How well do first-principles methods describe C12H8FN3 (P-1)?

Volume
- calculated, r2SCAN+rVV10: 9.4 Å³/atom
- measured: 9.83 Å³/atom (120 K, diffraction)